{"formula": "K2AgAlCl6", "sg": "Fm-3m", "xc": "DFT-LDA", "ν (Hill average)": 0.360, "isotropic aggregate V_P [km/s]": 4.468, "transverse wave speed c_T in a polycrystalline solid [km/s]": 2.086, "θ_D^el [K]": 245.3}
{"formula": "rock-salt GeTe", "xc": "DFT (PBEsol)", "ν (Hill average)": 0.178, "isotropic aggregate V_P [km/s]": 4.277, "transverse wave speed c_T in a polycrystalline solid [km/s]": 2.678, "θ_D^el [K]": 297.4, "lab value": "GeTe (R3m): Poisson's ratio 0.27 (resonant ultrasound spectroscopy at room temperature), longitudinal speed of sound 3.3 km/s (polycrystal, resonant ultrasound spectroscopy), transverse speed of sound 1.8 km/s (polycrystal, resonant ultrasound spectroscopy); GeTe (trigonal, distorted NaCl, R3m): Debye temperature 205 K (calorimetric, three-dimensional Debye fit, 50 K to room temperature)"}
{"formula": "cubic perovskite KMgF3", "xc": "PBE+D3(BJ)", "ν (Hill average)": 0.232, "isotropic aggregate V_P [km/s]": 6.615, "transverse wave speed c_T in a polycrystalline solid [km/s]": 3.908, "θ_D^el [K]": 549.9, "lab value": "Poisson's ratio 0.234 (perovskite, single crystal, 298 K, Hill average of single-crystal constants, ultrasonic pulse), longitudinal speed of sound 6.683 km/s (perovskite, single crystal, 298 K, Hill average of single-crystal constants, ultrasonic pulse), transverse speed of sound 3.938 km/s (perovskite, single crystal, 298 K, Hill average of single-crystal constants, ultrasonic pulse), Debye temperature 556.5 K (perovskite, single crystal, 293 K, from elastic constants, from Hill average velocities, ultrasonic pulse)"}
{"formula": "rock-salt ScN", "sg": "Fm-3m", "xc": "DFT-LDA", "ν (Hill average)": 0.191, "isotropic aggregate V_P [km/s]": 9.999, "transverse wave speed c_T in a polycrystalline solid [km/s]": 6.183, "θ_D^el [K]": 916.3, "lab value": "Debye temperature 721 K"}
{"formula": "C15 CaIr2", "xc": "vdW-DF2", "ν (Hill average)": 0.342, "isotropic aggregate V_P [km/s]": 4.038, "transverse wave speed c_T in a polycrystalline solid [km/s]": 1.978, "θ_D^el [K]": 245.0}
{"formula": "Hf3N4", "sg": "I-43d", "xc": "DFT (PBEsol)", "ν (Hill average)": 0.416}
{"formula": "ZnMgFeH6", "sg": "F-43m", "xc": "DFT (PBEsol)", "ν (Hill average)": 0.278, "isotropic aggregate V_P [km/s]": 6.255, "transverse wave speed c_T in a polycrystalline solid [km/s]": 3.467, "θ_D^el [K]": 608.1}
{"formula": "AuCu3-type YIn3", "xc": "DFT (r2SCAN)", "ν (Hill average)": 0.294, "isotropic aggregate V_P [km/s]": 3.674, "transverse wave speed c_T in a polycrystalline solid [km/s]": 1.984, "θ_D^el [K]": 226.7}
{"formula": "NaH", "sg": "Fm-3m", "xc": "DFT (PBEsol)", "ν (Hill average)": 0.170, "isotropic aggregate V_P [km/s]": 5.955, "transverse wave speed c_T in a polycrystalline solid [km/s]": 3.756, "θ_D^el [K]": 513.6}
{"formula": "Mg2Ge", "sg": "Fm-3m", "case": "constrained to the Mg2Sn lattice", "xc": "PBE+D3", "ν (Hill average)": 0.050, "isotropic aggregate V_P [km/s]": 4.683, "transverse wave speed c_T in a polycrystalline solid [km/s]": 3.224, "θ_D^el [K]": 355.4, "lab value": "unstrained Mg2Ge (Fm-3m): Debye temperature 492 K (single crystal, from elastic constants)"}
{"formula": "TiFe", "sg": "Pm-3m", "xc": "DFT (PBEsol)", "ν (Hill average)": 0.292, "isotropic aggregate V_P [km/s]": 7.055, "transverse wave speed c_T in a polycrystalline solid [km/s]": 3.824, "θ_D^el [K]": 549.5, "lab value": "Debye temperature 529 K (CsCl type, Mossbauer lattice temperature from 78-295 K slope, bare Fe atom mass assumed, 57Fe Mossbauer recoil-free fraction)"}
{"formula": "ordered Sc0.25In0.75N", "sg": "Pm-3m", "xc": "DFT (PBEsol)", "ν (Hill average)": 0.246, "isotropic aggregate V_P [km/s]": 6.511, "transverse wave speed c_T in a polycrystalline solid [km/s]": 3.780, "θ_D^el [K]": 538.5}